When FeB-type YPt in Pnma, no. 62 is calculated with r2SCAN+D3, the formation energy per atom is -1.34 eV/atom. When it is measured, the formation enthalpy is -208 kJ/mol (powder, direct synthesis calorimetry at 1473 K).

When cubic UN is calculated with DFT (r2SCAN), the average volume per atom is 14.8 Å³/atom. When it is measured, the volume is 14.62 Å³/atom (diffraction).

When C14 HfMn2 in P63/mmc is calculated with BLYP, the spin moment at the Hf site is 0.02 μB and the spin moment at the Mn site is 1.36 μB.

We ran PBE0 on Ba3Ho2P4S16 in Pbcn, no. 60 (remark: 4f levels left out) and found that its calculated minimum direct energy gap is 4.20 eV.

We ran PBE+U on powellite (CaMoO4) and found that its formation energy per atom is -2.62 eV/atom. Measurements on it find a formation enthalpy of -1546 kJ/mol (tetragonal, 298 K).

When Cr3B4 in Immm, no. 71 is calculated with DFT (PBE), the formation energy per atom is -0.46 eV/atom. In experiments on it, the formation enthalpy is -281.2 kJ/mol (orthorhombic, 298 K).

When HoVO4 in I41/amd is calculated with B3LYP, the average volume per atom is 13.4 Å³/atom. When it is measured, the volume is 13.30 Å³/atom (diffraction).

We ran DFT (PBEsol) on pyrochlore Nd2Zr2O7 and found that its average volume per atom is 13.7 Å³/atom. Experiment gives Nd2Zr2O7 (Fd-3m) a volume of 13.86 Å³/atom (diffraction).

When alpha-Rh2O3 is calculated with PBE0, the average volume per atom is 10.4 Å³/atom.

We ran vdW-DF3-opt2 on hexagonal Ni2P and found that its spin moment at the Ni site is 0.00 μB.

We ran r2SCAN+rVV10 on double perovskite Sr2YTaO6 and found that its crystal cohesive energy is 6.90 eV/atom.

When Ba5Nb4O15 in P-3m1, no. 164 (r2SCAN+rVV10 optimized structure) is calculated with DFT (r2SCAN), the clamped-ion dielectric permittivity ε(∞) is 4.67.

When Mn3Al2Si3O12 in Ia-3d is calculated with MS2, the calculated band-gap energy is 3.17 eV.

We ran DFT (PBE) on CrB-type ScSi in Cmcm, no. 63 and found that its formation energy per atom is -0.84 eV/atom.

When CsCl-type TlBr (r2SCAN+rVV10 optimized structure) is calculated with DD-RSH-CAM with spin-orbit coupling, the calculated band-gap energy is 2.23 eV. As measured, it has a band gap of 2.8 eV.

We ran r2SCAN+D3 on half-Heusler TiCoSb in F-43m, no. 216 and found that its formation energy per atom is -0.69 eV/atom.

We ran r2SCAN+rVV10 on ZnWO4 in P2/c, no. 13 and found that its static ε_r is 17.3. Experimentally, it has a static permittivity of 15 (microwave permittivity).

When Zn2In2S5 in R3m, no. 160 (r2SCAN+rVV10 optimized structure) is calculated with PBE0, the calculated minimum direct energy gap is 1.48 eV. In the lab, Zn2In2S5 (R3m) shows a band gap of 2.62 eV (IIIa, 300 K, direct, E perpendicular to c, reflection).

When TiOBr in Pmmn, no. 59 is calculated with r2SCAN+U+rVV10, the average volume per atom is 18.9 Å³/atom. Experiment gives it a volume of 18.77 Å³/atom (diffraction).

When Cs2KMnF6 in Fm-3m is calculated with rev-vdW-DF2, the magnetic moment is 0.40 μB/atom.

When defect stannite HgIn2Te4 is calculated with HSE06+D3, the calculated band-gap energy is 1.27 eV. Experiment gives it a band gap of 0.9 eV (defect stannite, single crystal, 300 K, direct, E perpendicular to c, electroreflectance).

We ran HSE06+D3 on zinc-blende CdTe and found that its highest Γ phonon frequency (with NAC) is 175 1/cm and its longitudinal-optical (LO) phonon frequency at the Brillouin zone center is 175 1/cm. When it is measured, the zone-centre LO phonon is 21.1 meV, or 170 cm⁻¹ (bulk, approximate).

We ran r2SCAN+D3 on monoclinic ZrO2 in P21/c, no. 14 and found that its bulk modulus K is 175 GPa. When it is measured, the bulk modulus is 187 GPa (single crystal, average of single-crystal elastic constants from Brillouin scattering).

We ran PBE+D3 on olivine-type BeAl2O4 and found that its formation energy per atom is -3.00 eV/atom. When it is measured, the formation enthalpy is -2301 kJ/mol (298 K, Kubaschewski's thermochemical tables).

We ran DFT (LDA) on α-NbO2 and found that its bulk modulus K is 236 GPa. Experiment gives NbO2 (I41/a) a bulk modulus of 234.55 GPa (tetragonal, 298 K, isothermal, Hill average from single-crystal constants, ultrasonic pulse).

We ran DFT (PBEsol) on kyawthuite (BiSbO4) (remark: without LO-TO splitting) and found that its highest optical phonon frequency at Γ is 733 1/cm. In experiments on it, the highest zone-centre phonon is 783 cm⁻¹ (powder, Raman).

When Ba3MgNb2O9 in P-3m1 is calculated with revPBE+D3, the clamped-ion dielectric permittivity ε(∞) is 4.83.

We ran BEEF-vdW on Hf2SnC MAX phase and found that its C33 is 246 GPa, its C44 is 97.9 GPa and its C66 is 89.6 GPa.

When rhombohedral Sb is calculated with PBE0, the average volume per atom is 31.4 Å³/atom. Experimentally, it has a volume of 29.99 Å³/atom (78 K, diffraction).

When RbTiO(PO4) in Pna21 is calculated with DFT (PBEsol), the lattice constant a is 12.958 Å, the cell parameter along the b axis is 6.505 Å and the unit-cell parameter c is 10.568 Å. Experimentally, it has a = 12.963, b = 6.503, c = 10.562 Å (293 K, diffraction, on the paper's own axes).

We ran PBEsol, at 300 K with vibrations, on the crystal relaxed again in that on rock-salt KCl and found that its average volume per atom is 31.6 Å³/atom. Experiment gives it a volume of 31.08 Å³/atom (298 K, diffraction).

We ran CAM-B3LYP on monoclinic HfO2 in P21/c, no. 14 (at the r²SCAN equilibrium geometry) and found that its calculated minimum direct energy gap is 8.99 eV. Measurements on it find a smallest direct gap of 5.61 eV (monoclinic, powder, 300 K, diffuse reflectance).